Within r²SCAN+rVV10, the (0001) surface plane of NaCu3S2 (sodium copper sulfide) (R-3m) (remark: may be polar) is found to have a surface energy of 0.74 J/m².

Within Boltzmann equation in r²SCAN+rVV10, LiW2O4I2Br3 (P-1) (temperature: 300) is found to have a mean lattice thermal conductivity in r2SCAN with dispersion forces at 300 K of 2.76 W/(m K), a mean width of the phonons, as a share of their frequency, at 300 K by the Boltzmann equation in r2SCAN of 7.20 % and a share of the lattice thermal conductivity that is tunnelling between modes at 300 K by the Boltzmann equation in r2SCAN of 14.00 %.

Within r²SCAN+U, ferric antimonate (Cmmm) (remark: without LO-TO splitting) is found to have a top optical phonon of 759 cm⁻¹.

Within r²SCAN+rVV10, tetragonal zircon bismuth vanadium tetraoxide is found to have a net moment of 0.00 μB per atom.

Within r²SCAN, YHf2N (yttrium hafnium nitride) (P6_3/mmc) is found to have a bulk modulus of 107 GPa.

Experimentally, SrSc2O4 (Pnma) has a density of 4.59 g/cm³. strontium scandate (Cmcm) was studied in r²SCAN, where its density equals 4.56 g/cm³, its energy above competing phases equals 32 meV/atom and its cohesive energy equals 6.65 eV/atom.

Experimentally, Te2SO7 (Pmn21) has a volume of 14.33 Å³/atom (diffraction). Within r²SCAN, Te2SO7 (Pmn2_1) is found to have a volume of 14.8 Å³ per atom.

LiBiSe2 (lithium bismuth selenide) (P-3m1) was studied in r²SCAN+rVV10, where its density equals 6.46 g/cm³, its energy above competing phases equals 27 meV/atom and its cohesive energy equals 3.19 eV/atom.

Na2LiMnF5 (sodium lithium manganese fluoride) (Ima2) was studied in r²SCAN+U, where its energy of formation equals -2.97 eV per atom.

Within r²SCAN+rVV10, Cs6InO3 (cesium indium oxide) (C2/m) is found to have a theoretical band gap of 0.00 eV.

Within r²SCAN, TlGaO3 (P63/mmc) (remark: without LO-TO splitting) is found to have a top optical phonon of 641 cm⁻¹.

WMoSe4 (P-6m2) (carriers: holes) was studied in PBEsol, with the gap widened to HSE06's, where its electronic permittivity with the gap widened to HSE06's equals 11.7 and its static permittivity with the gap widened to HSE06's equals 12.0.